Simulation summary

r2SCAN meta-GGA run on orthorhombic ScCoSn (Pnma) finished: maximum local magnetic moment = 1.38 μB, saturation magnetisation μ_0M_s = 0.00 T, abs((N_↑ − N_↓)/(N_↑ + N_↓)) at EF = 0.00 %, energy of the lowest non-ferromagnetic order relative to the ferromagnetic state = -61 meV per magnetic atom
r2SCAN meta-GGA run on barium monoferrite (BaFe₂S₄) (I4/m) finished: maximum local magnetic moment = 3.17 μB, saturation magnetisation μ_0M_s = 0.00 T
r2SCAN meta-GGA run on pyrochlore Lu2V2O7 (Fd-3m) finished: maximum local magnetic moment = 0.83 μB, saturation magnetisation μ_0M_s = 0.19 T, energy of the lowest non-ferromagnetic order relative to the ferromagnetic state = 9 meV per magnetic atom; vs measured: ordered moment 0.97 μB (powder, for V, 5 K, SQUID saturation moment per V), net moment 0.176 μB/atom (at 5 K, by magnetisation measurements, on a polycrystal)
r2SCAN meta-GGA run on rhombohedral Fe₃Co₃Si₂ (R3m) finished: maximum local magnetic moment = 2.96 μB, saturation magnetisation μ_0M_s = 1.48 T, abs((N_↑ − N_↓)/(N_↑ + N_↓)) at EF = 100 %, energy of the lowest non-ferromagnetic order relative to the ferromagnetic state = 87 meV per magnetic atom; vs measured: Fe1.5Co1.5Si (alloy, Fm-3m): saturation moment per atom 1.405 μB (1.8 K, SQUID magnetometry)